Calculated properties

| crystal | space group | case | functional | remark | result | lab value |
|---|---|---|---|---|---|---|
| W3MoS2Se6 | P3m1 | -1% uniaxial strain along [1-100] | GFN1-xTB (tight binding) | - | calculated minimum direct energy gap 0.988 eV | - |
| MgAl2As2 | No. 166 | - | PET-MAD-S 1.6 (machine-learned potential) | without LO-TO splitting | highest Γ-point phonon frequency 421 cm^-1 | - |
| AuCu2AsSe3S | No. 8 | uniaxially strained by -3% along [001] | PET-OMAD-S (machine-learned potential) | - | volume per atom 21.3 Å^3/atom | - |
| AlNbTe2 | P-3m1 | - | MACE-MPA-0 (machine-learned potential) | - | wavenumber of the lowest-lying optical phonon at the Brillouin zone centre (negative if imaginary) 89.05 cm^-1 | - |
| Ti5SiN8 | F-43m | -1% biaxial strain in the (001) plane | PET-MAD-S 1.6 (machine-learned potential) | - | volume per atom 10.3 Å^3/atom | - |
| Sr2HfTiO6 | Amm2 | - | rVV10 | - | formation energy per atom -3.44 eV/atom | - |
| In2Ga3As3P2 | R3m | - | PET-OMat-S (machine-learned potential) | - | volume per atom 24.9 Å^3/atom | - |
| YCo5 | P6/mmm | -1.5% biaxial strain in the (0001) plane | r²SCAN | - | net spin moment 1.30 μ_B/atom | unstrained YCo5 (P6/mmm): saturation moment per atom 1.333 μB (4 K, saturation magnetisation) |